Simulation summary

rhombohedral Mn2Pd4AlSn (No. 166) / DFT-r2SCAN / max. atomic moment 4.11 μ_B / magnetic polarization J 0.84 T / abs(P(EF)) 2 % / magnetic energy difference ΔE = E_other − EFM (lowest-energy other order) 15 meV per magnetic atom
TaMo2O6 (P42nm) / r2SCAN+U / max. atomic moment 1.69 μ_B / magnetic polarization J 0.00 T
Ag8Hg16In7TcSe32 (P1) / r2SCAN+rVV10 (remark: the magnetic order is undecided) / max. atomic moment 2.43 μ_B / magnetic polarization J 0.00 T / abs(P(EF)) 0.00 % / magnetic energy difference ΔE = E_other − EFM (lowest-energy other order) -2 meV per magnetic atom
Mg3RuO6 (R-3) / DFT-r2SCAN / max. atomic moment 1.25 μ_B / magnetic polarization J 0.22 T / abs(P(EF)) 100 % / magnetic energy difference ΔE = E_other − EFM (lowest-energy other order) 43 meV per magnetic atom
trigonal Sc4C (No. 164) / r2SCAN+rVV10 (remark: the magnetic order is undecided) / max. atomic moment 0.45 μ_B / magnetic polarization J 0.16 T / abs(P(EF)) 21 % / magnetic energy difference ΔE = E_other − EFM (lowest-energy other order) 0.0 meV per magnetic atom
triclinic AgHg8Zn7O16 (No. 2) / r2SCANh / max. atomic moment 0.47 μ_B / magnetic polarization J 0.00 T
monoclinic Bi5Os2O12 (No. 12) / r2SCAN+rVV10 / max. atomic moment 0.62 μ_B / magnetic polarization J 0.00 T / magnetic energy difference ΔE = E_other − EFM (lowest-energy other order) -46 meV per magnetic atom
tetragonal VNi15Al4 (No. 123) / DFT-r2SCAN (remark: the magnetic order is undecided) / max. atomic moment 0.38 μ_B / magnetic polarization J 0.14 T / abs(P(EF)) 64 % / magnetic energy difference ΔE = E_other − EFM (lowest-energy other order) 0.0 meV per magnetic atom
triclinic Na2Ni7O14 (No. 2) / r2SCAN+U (remark: the magnetic order is undecided) / max. atomic moment 0.93 μ_B / magnetic polarization J 0.00 T / magnetic energy difference ΔE = E_other − EFM (lowest-energy other order) -5 meV per magnetic atom
monoclinic Lu7GaW8O32 (No. 5) / r2SCAN+U (remark: the magnetic order is undecided) / max. atomic moment 0.41 μ_B / magnetic polarization J 0.08 T / magnetic energy difference ΔE = E_other − EFM (lowest-energy other order) -5 meV per magnetic atom
tetragonal ordered FeGa0.2Al0.8 (No. 123) / DFT-r2SCAN / max. atomic moment 2.53 μ_B / magnetic polarization J 0.00 T / abs(P(EF)) 0.00 % / magnetic energy difference ΔE = E_other − EFM (lowest-energy other order) -119 meV per magnetic atom
cubic GaCr4S8 (No. 216) / DFT-r2SCAN / max. atomic moment 2.64 μ_B / magnetic polarization J 0.53 T / abs(P(EF)) 100 % / magnetic energy difference ΔE = E_other − EFM (lowest-energy other order) 15 meV per magnetic atom
triclinic Ag16CuCd8Si7O32 (No. 1) / DFT-r2SCAN (remark: the magnetic order is undecided) / max. atomic moment 0.22 μ_B / magnetic polarization J 0.01 T / magnetic energy difference ΔE = E_other − EFM (lowest-energy other order) 0.0 meV per magnetic atom
monoclinic FeGa8Sn7F40 (No. 5) / DFT-r2SCAN (remark: the magnetic order is undecided) / max. atomic moment 3.39 μ_B / magnetic polarization J 0.06 T / magnetic energy difference ΔE = E_other − EFM (lowest-energy other order) 0.0 meV per magnetic atom
orthorhombic CeSbTe (No. 62) / r2SCAN+rVV10 / max. atomic moment 0.96 μ_B / magnetic polarization J 0.00 T / abs(P(EF)) 0.00 % / magnetic energy difference ΔE = E_other − EFM (lowest-energy other order) -4 meV per magnetic atom
triclinic Ag24Mg7CrF48 (No. 2) / DFT-r2SCAN (remark: the magnetic order is undecided) / max. atomic moment 2.17 μ_B / magnetic polarization J 0.04 T / abs(P(EF)) 100 % / magnetic energy difference ΔE = E_other − EFM (lowest-energy other order) -21 meV per magnetic atom
tetragonal MgNi47Cu16 (No. 139) / DFT-r2SCAN (remark: the magnetic order is undecided) / max. atomic moment 0.64 μ_B / magnetic polarization J 0.43 T / abs(P(EF)) 59 %
honeycomb layered Na3Co2SbO6 / r2SCAN+U (remark: the magnetic order is undecided) / max. atomic moment 2.62 μ_B / magnetic polarization J 0.53 T / magnetic energy difference ΔE = E_other − EFM (lowest-energy other order) 0.0 meV per magnetic atom; vs measured: ordered moment = 1.79 μB (for Co, 1.5 K, neutron powder diffraction)
tetragonal Zr12Sn3VO32 (No. 121) / DFT-r2SCAN (remark: the magnetic order is undecided) / max. atomic moment 0.76 μ_B / magnetic polarization J 0.02 T / magnetic energy difference ΔE = E_other − EFM (lowest-energy other order) 0.0 meV per magnetic atom
monoclinic Fe4Ni5Zn (No. 12) / DFT-r2SCAN / max. atomic moment 3.06 μ_B / magnetic polarization J 1.51 T / abs(P(EF)) 58 % / magnetic energy difference ΔE = E_other − EFM (lowest-energy other order) 44 meV per magnetic atom
Zn4Fe4ScRh3O16 (C2/m) / DFT-HSE06 / max. atomic moment 4.06 μ_B / magnetic polarization J 0.00 T / magnetic energy difference ΔE = E_other − EFM (lowest-energy other order) -5 meV per magnetic atom
tetragonal CrIr2Zn (No. 123) / DFT-r2SCAN / max. atomic moment 2.37 μ_B / magnetic polarization J 0.00 T / abs(P(EF)) 0.00 % / magnetic energy difference ΔE = E_other − EFM (lowest-energy other order) -181 meV per magnetic atom
orthorhombic ZnNiGeO4 (No. 74) / r2SCAN+U / max. atomic moment 1.70 μ_B / magnetic polarization J 0.00 T / magnetic energy difference ΔE = E_other − EFM (lowest-energy other order) -7 meV per magnetic atom
Ga15MoSe40 (P1) / r2SCAN+rVV10 (remark: the magnetic order is undecided) / max. atomic moment 0.77 μ_B / magnetic polarization J 0.01 T / magnetic energy difference ΔE = E_other − EFM (lowest-energy other order) 0.0 meV per magnetic atom
tetragonal Pb7Al16SbTe32 (No. 97) / HSEsol (remark: the magnetic order is undecided) / max. atomic moment 0.42 μ_B / magnetic polarization J 0.01 T
tetragonal Co2MnAl (No. 123) / DFT-r2SCAN / max. atomic moment 3.17 μ_B / magnetic polarization J 0.00 T / abs(P(EF)) 0.00 % / magnetic energy difference ΔE = E_other − EFM (lowest-energy other order) -24 meV per magnetic atom; vs measured: Co2MnAl (Fm-3m): saturation magnetisation = 0.988 T (bulk)
triclinic Li7W5O16 (No. 1) / r2SCAN+U / max. atomic moment 0.31 μ_B / magnetic polarization J 0.00 T / magnetic energy difference ΔE = E_other − EFM (lowest-energy other order) -1 meV per magnetic atom
trigonal TaFe4Ir (No. 156) / DFT-r2SCAN / max. atomic moment 3.07 μ_B / magnetic polarization J 1.50 T / abs(P(EF)) 19 % / magnetic energy difference ΔE = E_other − EFM (lowest-energy other order) 95 meV per magnetic atom
rhombohedral Fe5Ge2 (No. 166) / DFT-r2SCAN / max. atomic moment 2.73 μ_B / magnetic polarization J 1.69 T / abs(P(EF)) 30 % / magnetic energy difference ΔE = E_other − EFM (lowest-energy other order) 53 meV per magnetic atom
rhombohedral U2Os3Al (No. 166) / DFT-r2SCAN (remark: the magnetic order is undecided) / max. atomic moment 1.45 μ_B / magnetic polarization J 0.00 T / abs(P(EF)) 0.00 % / magnetic energy difference ΔE = E_other − EFM (lowest-energy other order) -1 meV per magnetic atom
rhombohedral ScZr2N2 (No. 166) / DFT-r2SCAN / max. atomic moment 0.06 μ_B / magnetic polarization J 0.07 T / abs(P(EF)) 35 %
orthorhombic Mn4GeP (No. 62) / DFT-r2SCAN / max. atomic moment 3.79 μ_B / magnetic polarization J 0.23 T / abs(P(EF)) 29 % / magnetic energy difference ΔE = E_other − EFM (lowest-energy other order) -21 meV per magnetic atom